DFT results

Hg2SSe (Pmn21); PET-OMat-S (machine-learned potential); Hill shear modulus 15.25 GPa; Hill Young's modulus E_H 41.01 GPa; ν_VRH 0.345; polycrystalline longitudinal sound velocity 2.954 km/s; transverse wave speed c_T in a polycrystalline solid 1.438 km/s; Debye temperature from elastic wave velocities 156.8 K
antifluorite Mg2Sn; PBEsol; Hill shear modulus 29.02 GPa; Hill Young's modulus E_H 71.47 GPa; c11 80.79 GPa; c12 26.09 GPa; c44 30.19 GPa; highest Γ-point phonon frequency of the simulation cell 286.1 cm⁻¹ [lab value: shear modulus = 34.2 GPa (Voigt average from measured stiffnesses), C11 = 82.4 GPa (sound velocities), C12 = 20.8 GPa (300 K), C44 = 36.6 GPa (300 K)]
SrPtCu (P-6m2); PET-OMAD-S (machine-learned potential); Hill shear modulus 28.31 GPa; Hill Young's modulus E_H 75.46 GPa; c11 144.2 GPa; c12 91.39 GPa; c13 43.87 GPa; c33 82.83 GPa
YScCO (P63mc); MACE-MPA-0+D3(BJ) (machine-learned potential); Hill shear modulus 53.52 GPa; Hill Young's modulus E_H 142.0 GPa; c11 224.3 GPa; c12 97.37 GPa; c13 95.36 GPa; c33 202.8 GPa